Calculated properties

SrThAs2 (space group R-3m), temperature: 300, grain: 50 | Boltzmann equation in PET-MAD, on a structure that the potential relaxed and DFT didn't | off-diagonal share of the lattice thermal conductivity at 300 K in an MLIP-based BTE calculation: 0.82 % | Γ_4ph/Γ_total of heat-carrying modes (300 K, BTE, ML potential): 9.4 % | phonon mean free path at 50% cumulative lattice thermal conductivity at 300 K (BTE, machine-learning potential): 24.7 nm | MLIP lattice thermal conductivity in the a direction at 300 K from the phonon BTE: 5.60 W/(m·K) | κph,b (300 K, MLIP + BTE): 5.60 W/(m·K) | κL along c at 300 K (MLIP-BTE): 3.07 W/(m·K)
TaSe2 (space group P-6m2) | r²SCAN | minimum plasma frequency over polarization directions: 0.48 eV | ωp,mid/ωp,max (principal values): 1 | integrated solar absorptance A_sol of an optically flat surface: 69 % | light transmittance τv of a layer of thickness 10 nm under daylight illumination: 65 % | −ε′/ε″ (633 nm): 0.00 | reflectivity R(λ = 633 nm): 24 %
MgGa2SiAs4 (space group I-42m, No. 121) | r2SCAN+rVV10 | elastic shear modulus: 39 GPa | Young's modulus: 99 GPa
SrC3Cl (space group P21/m, No. 11) | r²SCAN | elastic shear modulus: 65 GPa | Young's modulus: 161 GPa
SrTa2Si4O14 (space group Pc, No. 7) | r²SCAN | bulk modulus: 97 GPa
InSbO3 (space group Pnma, No. 62) | r2SCANh | clamped-ion dielectric permittivity ε(∞): 5.10 | frequency of the lowest Γ-point optical mode: 84 cm-1 | frequency of the highest optical mode at the Γ point (LO–TO splitting included): 674 cm-1
Li2HgTe2 (space group Fdd2, No. 43), (100) surface plane | r2SCAN+rVV10 | surface energy γ: 0.3 J/m²
V2O5 (space group C2/m), no spin | r2SCAN+D4 | average volume per atom: 13 Å³/atom [observed: V2O5 (Pmmn): volume 12.91 Å³/atom (diffraction)]
Li3Ca4NbSi4 (space group P-43m) | HSE06 | calculated lowest direct bandgap: 0.90 eV
Ta5AlSb2 (space group I4/mcm, No. 140) | PBEsol | ρ: 13.67 g cm⁻³ | E_compound − E_competing phases: 50 meV per atom | density of states at the Fermi level: 0.40 per eV per atom
Dy9S8F11 (space group P63/mmc, No. 194) | r2SCAN+rVV10 | bulk modulus: 121 GPa
Ca4HfN4 (space group Cmcm, No. 63) | r²SCAN | ΔHf: -1.2 eV atom⁻¹
SrTa2O6 (space group P4/mmm, No. 123) | G₀W₀@r2SCAN, with spin-orbit coupling where it matters, at 300 K | m*_DOS (electrons, G0W0): 0.72 m₀
HfIrSn (space group F-43m) | linear response in r2SCAN | total EPC strength: 0.69
BeSi4S9 (space group P42/mnm, No. 136) | r²SCAN | elastic shear modulus: 9 GPa | Young's modulus: 25 GPa
ordered CdSe0.2S0.8 (space group R3m, No. 160) | r2SCAN+rVV10 | magnetization M: 0.0 Bohr magnetons per atom
ordered Sn0.25Ge0.75Se (space group R3, No. 146) | B3LYP | calculated lowest direct bandgap: 2.18 eV | calculated band gap with SOC: 2.02 eV | ρ: 4.50 g cm⁻³ | E_compound − E_competing phases: 32 meV per atom
HfNiGe (space group F-43m, No. 216) | r²SCAN | magnetization M: 0.0 Bohr magnetons per atom
Aurivillius-phase SrBi2Ta2O9 (space group Cmc21, No. 36) | HSE06 | calculated band gap Eg: 3.8 eV [observed: band gap 3.94 eV (photoconductivity)]
Rb2CdZn4As4 (space group Cmcm), (100) surface | r²SCAN | valence band maximum below the vacuum level: 2.8 eV
LiIn3GaP3TeS (space group C2, No. 5) | r2SCAN+rVV10 | ρ: 4.50 g cm⁻³ | E_compound − E_competing phases: 31 meV per atom | cohesion energy: 3.47 eV atom⁻¹
KNaLiAs (space group Pmn21, No. 31) | HSE06 | 300 K lattice thermal conductivity (LTC) along a from the Peierls–Boltzmann equation using HSE06: 1.09 W/(m·K) | BTE-calculated LTC along the b axis at 300 K using HSE06: 0.68 W/(m·K) | c-axis κl at T = 300 K obtained by solving the BTE at the HSE06 level: 0.86 W/(m·K) | phonon mean free path at which the normalized cumulative κL reaches 0.5 (BTE with HSE06, T = 300 K): 6.4 nm | isotopically pure mean κL at 300 K (HSE06, BTE): 0.88 W/(m·K) | four-phonon scattering fraction for heat-carrying phonons at 300 K (BTE, HSE06): 13.4 %
BeP2 (space group P21/c), carriers: electrons | a model fitted to full electron-phonon transport (PBEsol, on bands fitted to HSE06's) | peak thermoelectric power factor for electron doping: 42 μW/(cm K²)
KAuS (space group I4/mmm) | HSE06 | calculated lowest direct bandgap: 2.84 eV | calculated band gap with SOC: 2.08 eV
Al2SeS2 (space group P3m1, No. 156) | r2SCAN+rVV10 | elastic shear modulus: 25 GPa | Young's modulus: 64 GPa
Mg2Zn3O8H8Br6 (space group P-1, No. 2) | r2SCAN+rVV10 | bulk modulus: 29 GPa
FeCoSi4 (space group Cmce, No. 64), double counting: fixed, bands: r2scan, kelvin: 600 | r2SCAN+DMFT at 600 K with a fixed double counting | sensitivity of the electrical resistivity to a factor-of-ten decrease in the assumed scattering rate: 69 %
Sr2NiTaO6 (space group I4/m, No. 87) | r2SCAN+U | ΔHf: -2.8 eV atom⁻¹
TiNb2 (space group P-3m1) | r2SCAN+D4 | ΔHf: 0.0 eV atom⁻¹
Cs2RbGaOS2 (space group P21/c), (11-1) surface | r²SCAN | valence band maximum below the vacuum level: 3.5 eV
ZnB4N4 (space group P-3m1, No. 164) | r2SCAN+rVV10 | elastic shear modulus: 88 GPa | Young's modulus: 214 GPa
Mg2Cu3Zn (space group P63/mmc, No. 194) | r²SCAN | ΔHf: -0.2 eV atom⁻¹